Computed values

KNaS2O3 [P-3m1] was studied in HSE, where its volume per atom equals 19.6 A^3/atom. Within GGA-PBEsol, LiMoAlSi [No. 129] is found to have a net spin moment of 0.00 μ_B/atom. Within r²SCAN, Ba₂Pt₃O₈ [No. 166] is found to have a mass per unit volume of 8.10 g cm⁻³, an E_compound − E_competing phases of 60 meV per atom and an atomization energy per atom of 4.79 eV/atom. Li10Sc3TeBr17 [P1] was studied in r²SCAN, where its high-frequency dielectric constant ε∞ equals 3.58, its lowest optic-mode frequency ω_opt,min equals 44 cm⁻¹, its maximum zone-center phonon frequency with LO-TO splitting equals 339 cm⁻¹, its highest principal index of refraction equals 1.92 and its maximum principal value of the scandium Born effective charge tensor equals 4.21 e. Pt₃Hg₂Pb [No. 191] was studied in r²SCAN, where its mass per unit volume equals 15.46 g cm⁻³, its atomization energy per atom equals 3.63 eV/atom and its electronic DOS g(EF) equals 0.264 per eV per atom. Be₂VN₃ [No. 9] was studied in r²SCAN, where its mass per unit volume equals 3.54 g cm⁻³ and its atomization energy per atom equals 5.51 eV/atom. KCu₂S₂ [No. 58] (wavelength: 633, thickness: 10) was studied in r²SCAN, where its difference in reflectivity between polarization directions at a wavelength of 633 nm equals 61 points. LaHgI₃Br₂ [No. 6] was studied in r²SCAN+rVV10, averaged at 300 K, where its direction-averaged hole mass equals 1.64 m₀. Within r²SCAN+rVV10, alpha-titanium nitride bromide [No. 59] is found to have a ΔHf of -1.64 eV/atom. Within rev-vdW-DF2, Hf2Te3I [P3m1] is found to have a calculated bandgap energy of 0.00 eV. Within r²SCAN, Zr₄ON₃ [No. 221] is found to have a ΔHf of -2.08 eV/atom. Within HSE, potassium metaaluminate [No. 122] is found to have a calculated bandgap energy of 5.81 eV. Within DD-r²SCANH with spin-orbit coupling, Al₄As₂O₉ [No. 55] is found to have a calculated bandgap energy of 6.60 eV. Within GGA-PBEsol, La₃MgBi₅ [No. 193] is found to have a fully quasi-harmonic average linear thermal expansivity at 300 K using the PBEsol functional of 20.5 ppm/°C, a degree of compensation of positive thermal expansion by NTE modes at T = 300 K, calculated with PBEsol of 0.0 % and a PBEsol adiabatic pressure derivative of temperature (∂T/∂p)_S at 300 K of 11.5 K/GPa. ordered NaBr₀.₂Cl₀.₈ [No. 166] was studied in r²SCAN, where its net spin moment equals 0.00 μ_B/atom. Within PBEsol, Reuss's bound at 300 K, La2Rh2In [P4/mbm] is found to have a Reuss lower bound on the bulk modulus at T = 300 K from GGA-PBEsol of 86 GPa. LuInGaAl [No. 47] was studied in r²SCAN, where its ΔHf equals -0.41 eV/atom. Within r²SCAN, LiGdS2 [R-3m] is found to have a ΔHf of -2.07 eV/atom. Within r²SCAN+rVV10, yttrium monochloride [No. 166] (remark: the magnetic order is undecided) is found to have a maximum magnetic moment on an individual atom of 0.27 μ_B, a volume magnetization μ0M of 0.18 T, an absolute DOS spin polarization at EF of 81 % and a ferromagnetic stabilization energy relative to the lowest competing magnetic order of 1 meV per magnetic atom. Within the learned potential PET-MAD, at its own relaxed structure and not DFT's, trihafnium tetranitride [No. 12] is found to have an equilibrium volume predicted by a machine-learned interatomic potential of 13.03 A^3/atom, a formation energy from a machine learning potential at its own optimized geometries of -1.893 eV/atom and a MLIP energy above competing phases (MLIP-relaxed structures) of -85 meV per atom. Experiment gives Hf3N4 (I-43d) a volume of 10.75 Å³/atom (diffraction). Within r²SCAN+rVV10, nitric anhydride [No. 15] is found to have a volume per atom of 12.1 A^3/atom. When N2O5 (P63/mmc) is measured, the volume is 11.89 Å³/atom (diffraction). Within r²SCAN, SrCa2Tl3 [P4/mmm] is found to have a width of the hyperbolic energy window of 0.00 eV, a C* (CIE L*C*h) of 15, a L* value of 83, a redness (a*) of 8, a b* value of 12 and a minimum plasma energy over polarizations of 5.81 eV. HgNbS₂ [No. 187] was studied in r²SCAN+rVV10, where its spectral width of the transparent region above the lowest plasmon frequency equals 0.00 eV, its width of the hyperbolic energy window equals 0.00 eV, its C* (CIE L*C*h) equals 15, its L* value equals 60, its redness (a*) equals 3 and its b* value equals -15. Within r²SCAN, YPd₂Be₅ [No. 12] is found to have a net spin moment of 0.00 μ_B/atom.